Simulation summary

formula; space group; system; theory; remark; net spin moment [μ_B/atom]; observed
CaCo2O6; No. 162; +0.75% axial strain in the [11-20] direction; r2SCAN+rVV10; -; 0.44; -
VPd2Au; No. 69; -; PBEsol; -; 0.00; -
AgCuF6; No. 148; -; r2SCAN+SOC; -; 0.01; -
TiSTe; No. 187; external pressure of 1.5 GPa; HSE06+D3(BJ); -; 0.03; -
Ti3Cu4; No. 139; +1% uniaxial deformation along [001], cell otherwise fixed; PBEsol; -; 0.05; -
NbTaCo; No. 74; constrained to the NbTaV lattice; r2SCAN; -; 0.51; -
SrRuTeO6; P312; at 20 GPa; HSE06; -; 0.22; -
Hf3VN; No. 221; constrained to the Hf3TiN lattice; r2SCAN+SOC; -; 0.29; -
MnNi7; Fm-3m; -2.25% biaxial strain in the (001) plane, other dimensions held; PBEsol; -; 0.94; -
AlB2-type manganese diboride; -; +1.12% shear, axes [0001] and [11-20]; OFR2; -; 0.00; unstrained MnB2 (P6/mmm): saturation moment per atom = 0.19 μB (per Mn atom, corrected for Mn3B4 impurity)
HfMnCu3Zn; R3m; -; HSE06; not the ground state; 0.67; -
TiCo5; No. 65; -; LDA; -; 0.85; -
Cs2MoOBr5; I4mm; +3% biaxial strain in the (001) plane, other dimensions held; PBEsol+SOC; -; 0.11; -
1T-manganese dioxide; No. 164; -; HSE06; -; 1.00; -
Fe2Zn2OSe3; C222; on the lattice of Fe2Zn2OTe3; PBEsol; -; 0.00; -
nickel phosphorus triselenide; No. 12; +1.2% equibiaxial strain in (001); LDA; not the ground state; 0.15; -
Hf2CrN; No. 166; -; PBEsol; -; 0.35; -
manganese thiochromite; No. 2; constrained to the MnCr2Se4 lattice; PBEsol; -; 0.00; unstrained MnCr2S4 (Fd-3m): saturation moment per atom = 0.1857 μB (powder, 4.2 K, magnetisation)
L12 Mn3Ge; -; +1% equibiaxial strain in (001); PBEsol+SOC; -; 1.80; unstrained Mn3Ge (D0_22, I4/mmm): saturation moment per atom = 0.23 μB (298 K, composition Mn3.4Ge)
MnFe2Si; No. 225; -1.5% axial strain in the [001] direction; r2SCAN+SOC; -; 0.75; unstrained MnFe2Si (Fm-3m): saturation moment per atom = 0.55 μB (polycrystal, 3 K, vibrating sample magnetometry)
TiFeIrZn; No. 216; -; LDA; -; 0.18; -
tetrataenite (NiFe); -; +1.5% equibiaxial strain in (110), other strain components zero; PBEsol; -; 1.62; unstrained Fe0.5Ni0.5 (alloy, Fm-3m): saturation moment per atom = 1.65 μB (magnetisation)
dicobalt silicide; No. 225; -; HSE06; doubtful; 0.40; -
Co2TiAl; No. 123; -; GAM; -; 0.25; Co2TiAl (L2_1, Fm-3m): saturation moment per atom = 0.175 μB